Benchmark for EuV2O6(IO3) (Pbcm)

### Volume
| source | value | notes |
|---|---|---|
| r2SCAN | 13.81 Å³/atom | calculated |
| experiment | 13.63 Å³/atom | 100 K, diffraction |